Computed values

1. CuPd2In (Fm-3m): LDA volume 14.5 Å3/atom
2. Cs2RhF5 (P4/mmm): HSEsol volume 21.3 Å3/atom
3. YSc2Al6 (P6/mmm): r2SCAN volume 19.2 Å3/atom
4. TiZrSnS6 (Cm), (001)-plane biaxial strain: -1.6%: r2SCAN+D3(BJ) volume 21.4 Å3/atom
5. Zr4C3P (Pm-3m): PET-OMAD-S (machine-learned potential) volume 14.1 Å3/atom
6. ordered Sn0.875Ge0.125 (I-42m): GFN1-xTB (tight binding) (remark: doubtful) volume 21.4 Å3/atom
7. beta-MoGe2, -1.6% strain applied along the [001] axis: OFR2 volume 14.8 Å3/atom; vs experimental value: unstrained MoGe2 (Pnma): volume = 15.65 Å³/atom (diffraction)
8. BaGa3In (I4mm): MS2 volume 24.1 Å3/atom
9. In4Se3 (R-3m): r2SCAN+SOC volume 26.2 Å3/atom
10. Fe3Pt3Sb2As (P-6): r2SCAN+rVV10 volume 17.4 Å3/atom
11. zinc-blende CdSe (F-43m), -1% biaxial strain in the (110) plane: bond-order (force field) volume 27.3 Å3/atom; vs experimental value: unstrained CdSe (P63mc): volume = 28.05 Å³/atom (diffraction)
12. TiPdCuAu (I-4m2): HSE06 volume 15.0 Å3/atom
13. PtNiSi2 (Pmc2_1): PBEsol volume 13.3 Å3/atom
14. CsCaAt3 (P63/mmc): r2SCAN+D3(BJ)-ATM volume 49.1 Å3/atom
15. ordered KBr0.5Cl0.5 (P-6m2): MS0 volume 42.1 Å3/atom
16. Ti4ZnInO2 (P-6m2): PBEsol volume 13.3 Å3/atom